w-BN (P63mc), +1.5% biaxial strain in the (0001) plane by GGA-PBE (remark: without LO-TO splitting) => highest optical phonon frequency at Γ 1092 cm⁻¹ [measured: unstrained BN (hexagonal, AA' stacking, P63/mmc): highest zone-centre phonon = 1366 cm⁻¹ (Raman spectroscopy)]